Calculated properties

Compound & Symmetry & Case & Method & Remark & Computed electronic band gap [eV] & experimental value \\
\hline
BaIn2O4 & No. 14 & on the r2SCAN structure & HISS & - & 3.55 & band gap 2.8 eV (monoclinic, powder, diffuse reflectance) \\
Ba2ZrS4 & I4/mmm & on the r2SCAN+rVV10 structure & QSGW & - & 2.04 & - \\
K2Sn2S5 & C2/c & on the r2SCAN+rVV10 structure & G0W0 from r²SCAN & - & 2.81 & band gap 2.36 eV (monoclinic) \\
rock-salt SrSe & Fm-3m & - & rev-vdW-DF2 & - & 2.15 & band gap 3.81 eV (NaCl structure, 2 K, indirect, X-Gamma) \\
chalcopyrite AgGaS2 & I-42d & - & r²SCAN+rVV10 & - & 1.57 & band gap 2.7 eV (chalcopyrite, 298 K) \\
rock-salt stannous telluride & No. 225 & on the r2SCAN structure & evGW0 & - & 0.32 & band gap 0.3 eV (rock-salt, 0 K, direct) \\
WCl4 & C2/m & - & B3LYP & - & 1.79 & - \\
ferroelectric tin hexathiohypodiphosphate & - & - & r²SCANh & - & 2.93 & - \\
HgSb4S8 & C2/c & on the r2SCAN+rVV10 structure & G0W0 from r²SCAN, plus r²SCAN's shift by spin-orbit coupling & - & 1.74 & band gap 1.68 eV \\
antifluorite disodium telluride & - & on the r2SCAN+rVV10 structure & an optimally tuned hybrid with spin-orbit coupling & - & 3.95 & - \\
tetraboron carbide & No. 8 & on the r2SCAN structure & G0W0 from r²SCAN & - & 4.06 & B4C (R-3m): band gap 2.09 eV (boron carbide, exact stoichiometry not stated; later revised value) \\
NaSc(SeO3)2 & Pnma & on the r2SCAN structure & LAK & - & 4.41 & optical gap 5.5 eV (298 K, UV-vis diffuse reflectance) \\
beta-dibarium titanate & - & - & RPBE & - & 4.32 & - \\
KBOC & No. 160 & - & PBE0 & - & 7.67 & - \\
chalcopyrite TlCuSe2 & - & - & r²SCAN0 & - & 0.65 & - \\
NaBrO3 & P213 & - & r²SCAN+D3 & - & 5.17 & optical gap 4.85 eV (single crystal, fundamental absorption, indirect transitions, optical absorption) \\
wolframite-type magnesium wolframate & - & on the r2SCAN structure & r²SCANh & - & 4.64 & band gap 4.95 eV (77 K, excitation threshold of thermally stimulated luminescence) \\
Li2SO4·H2O & No. 4 & on the r2SCAN structure & DD-RSH-CAM & - & 11.17 & - \\
chalcopyrite silver thioaluminate & - & on the r2SCAN structure & r²SCAN0 & - & 4.18 & band gap 3.13 eV (chalcopyrite) \\
Bi3O4Cl & No. 15 & - & r²SCAN+D4 & - & 2.97 & optical gap 2.79 eV (powder, indirect) \\
Bi12GeO20 & I23 & on the r2SCAN structure & HSE06 & - & 3.64 & band gap 3.2 eV \\
tantalum(III) chloride & No. 12 & - & HSE06, corrected for spin-orbit coupling & - & 1.44 & - \\
wulfenite (lead molybdenum oxide) & - & on the r2SCAN structure & LC-ωPBE & - & 8.68 & - \\
sodium octaborate & No. 14 & - & BEEF-vdW & - & 5.59 & - \\
potassium lead chloride & No. 14 & - & HSE06, corrected for spin-orbit coupling & it relaxed far from the starting structure & 4.03 & band gap 4.79 eV (monoclinic) \\
1:2 ordered perovskite barium magnesium tantalum oxide & - & on the r2SCAN structure & G0W0 from r²SCAN & - & 5.45 & - \\
vacancy-ordered double perovskite Cs2SnBr6 & Fm-3m & on the r2SCAN+rVV10 structure & TASK & - & 2.33 & - \\
Bi2Hg3S2Cl8 & C2/m & on the r2SCAN+rVV10 structure & LC-ωPBE & - & 8.96 & optical gap 3.26 eV (at an unstated temperature, by optical measurement) \\
Ba5(BO3)3F & No. 62 & on the r2SCAN structure & G0W0 from PBE & - & 6.39 & optical gap 5.42 eV (orthorhombic, Sr5(BO3)3F type, single crystal, 80 K, optical absorption) \\
monoclinic double perovskite strontium yttrium niobate & - & - & PBE & - & 3.35 & band gap 3.9 eV (powder, diffuse reflectance) \\
KYbSiS4 & No. 4 & - & rVV10 & - & 0.00 & KYbSiS4 (monoclinic): band gap 2.34 eV (single crystal) \\
Sr2InNbO6 & P21/c & - & B3LYP & - & 5.40 & - \\